crystal, space group, case, theory, result, experiment
CsTlRuF6, F-43m, -, r²SCAN, E_f -2.31 eV atom⁻¹, -
Fe2CoGe, F-43m, +1% biaxial strain in the (110) plane, GGA-PBEsol, V/N 11.3 Å³ per atom, -
Y4HfPt5, P4/mmm, -, MACE-MPA-0 (machine-learned potential), lowest Γ-point phonon frequency excluding acoustic modes (imaginary reported as negative) 26.38 cm^-1, -
indium niobate (InNbO4), P21212, -, r²SCAN+rVV10, V/N 12.0 Å³ per atom, InNbO4 (P2/c): volume = 11.96 Å³/atom (diffraction)